Computed values

Crystal; Space group; observed; Method; Static εr
scheelite-type PbWO4; I41/a; static permittivity 21.4 (ceramic, microwave frequency); r2SCAN0; 26.2
wurtzite beryllium oxide; P63mc, no. 186; static permittivity 6.8 (ceramic); HSEsol; 6.8
BBe2HO4; Pbca, no. 61; -; BLYP; 4.8
orthorhombic LaGaO3; Pnma; static permittivity 25 (perovskite, 298 K); HSE06+D3; 23.9
SrGa2O4 (strontium gallate); P21/c, no. 14; static permittivity 9.2 (ceramic, microwave frequency, sintered at 1275 C); PBEsol; 10.7
rock-salt calcium selenide; -; static permittivity 7.8; HSE06; 11.0
8H hexagonal perovskite Ba4LiO12Ta3; -; Ba4LiO12Ta3 (8H): static permittivity 28 (polycrystal, 298 K); HSEsol; 34.4
chalcopyrite zinc germanium phosphide; -; static permittivity 11.48 (chalcopyrite); revPBE+D3; 13.0
cadmoindite (cadmium indium sulfide); -; static permittivity 17; RPBE; 15.0
orthorhombic bismuth sulfide; -; static permittivity 100 (single crystal); r2SCAN; 63.7
monoclinic sodium hexafluoroaluminate; -; static permittivity 8.1 (cryolite); HSE06; 6.8
NaBrO3 (sodium bromate); P213, no. 198; static permittivity 5.96 (NaClO3 structure, single crystal, 298 K); r2SCAN+D4; 5.8
geikielite (magnesium titanate); -; static permittivity 17 (ceramic, at 1 MHz); BLYP; 21.0
In2Te3 (indium(III) telluride); Imm2, no. 44; In2Te3 (F-43m): static permittivity 16 (298 K); r2SCAN; 12.4
beta-Ga2O3; C2/m; static permittivity 10 (approximate); PBE+D3; 12.0
BaGa2Ge2O8; P21/c, no. 14; static permittivity 7 (P21/a, ceramic, at ~13 GHz, 98% dense); PBEsol; 7.8
tetragonal potassium azide; -; static permittivity 6.9; revPBE+D3; 5.6
α-niobium dioxide; I41/a, no. 88; static permittivity 28 (low-temperature phase (distorted rutile), in the basal plane, 298 K, IR reflectance oscillator fit); BLYP; 35.4
cubic BaF2; Fm-3m; static permittivity 7.33 (cubic, at 2 MHz); revPBE; 10.4
beryllonite (NaBePO4); P21/c; -; revPBE+D3; 6.3
dolomite calcium magnesium carbonate; R-3, no. 148; static permittivity 6.8 (dolomite); PBEsol; 7.9
NdPO4; P21/c; static permittivity 10.3 (ceramic, microwave frequency); r2SCAN+rVV10; 10.5
cubic Sc2O3; Ia-3; static permittivity 14; BLYP; 18.8
ZnTa2O6; P42/mnm; ZnTa2O6 (Pbcn): static permittivity 37.6 (ceramic, microwave frequency); revPBE; 52.9
PbCuAsS3; Pmn21; static permittivity 40 (seligmannite, 295 K, at 2 GHz); r2SCAN+D4; 18.8
kyawthuite (bismuth antimonate); -; static permittivity 19.3 (powder, microwave dielectric measurement); PBE; 20.8
rock-salt barium selenide; -; static permittivity 10.7; r2SCAN+rVV10; 11.8
chalcopyrite silver gallium sulfide; I-42d, no. 122; static permittivity 8.41 (average over crystal directions); r2SCAN+D4; 8.9
magnesite (MgCO3); R-3c; static permittivity 8.1 (298 K); PBE; 7.2
AgI (silver iodide); F-43m, no. 216; static permittivity 10 (sphalerite); RPBE; 8.3
calcite calcium carbonate; -; static permittivity 8.2 (293 K, average value); RPBE; 8.9
monoclinic double perovskite strontium yttrium niobate; -; static permittivity 32 (ceramic, microwave frequency); r2SCAN+rVV10; 28.9